Simulation summary

| compound | symmetry | system | experiment | method | remark | result |
|---|---|---|---|---|---|---|
| VMoN2 | P-6m2, #187 | -1% biaxial strain parallel to (0001) | - | PBEsol | - | lowest Γ-point phonon frequency excluding acoustic modes (imaginary reported as negative) 153.5 cm^-1 |
| Mo3Ru3Ge2Si | P-6, #174 | - | - | PBE | - | N(E) within ~0.2 eV of EF 1.038 states/eV per atom |
| K2NiF4-type Sr2HfO4 | - | P = 4 GPa | - | LDA | - | calculated bandgap 3.60 eV |
| TiSiC2 | R3m | on the lattice of NbSiC2 | - | PBEsol | - | mean nearest-neighbor separation 1.961 angstrom; average of the 4 shortest interatomic distances from the Ti site 2.047 angstrom |
| brucite MgH2O2 | P-3m1, #164 | - | volume = 8.20 Å³/atom (diffraction) | rev-vdW-DF2 | - | average volume per atom 8.0 Å³/atom |
| silver bromide | F-43m, #216 | - | AgBr (Fm-3m): volume = 24.04 Å³/atom (diffraction) | GFN1-xTB (tight binding) | - | average volume per atom 31.6 Å³/atom |
| fluorite-type nickel disilicide | - | +1.5% biaxial strain parallel to (111) | - | r2SCAN | - | calculated bandgap 0.00 eV |
| Cd2STe | P-4m2, #115 | +1.5% equibiaxial strain in (110), other strain components zero | - | Stillinger-Weber (force field) | - | ΔE vs. the undeformed cell 4.592 meV atom⁻¹; mean in-plane stress σ∥ (positive = tensile) 1.643 GPa |
| LaRh2InBi | I4mm | - | - | MACE-MPA-0 (machine-learned potential) | - | formation energy from the elements -0.49 eV/atom |
| 8H-silicon carbide | - | +3% equibiaxial strain in (0001), other strain components zero | unstrained SiC (phase not stated): electronic permittivity = 6.7 (approximate) | PBEsol | - | lowest Γ-point phonon frequency excluding acoustic modes (imaginary reported as negative) 109.0 cm^-1; average electronic part of the relative permittivity 7.348 |
| Sn2CSi5 | Cmm2, #35 | [100] axis strained by -3%, remaining dimensions unchanged | - | WC | - | tension-positive uniaxial stress -4.365 GPa |
| La2FeAlO6 | R-3, #148 | +1.5% biaxial strain parallel to (0001) | - | BLYP+U | not the ground state | total magnetic moment per atom 0.50 μB/atom |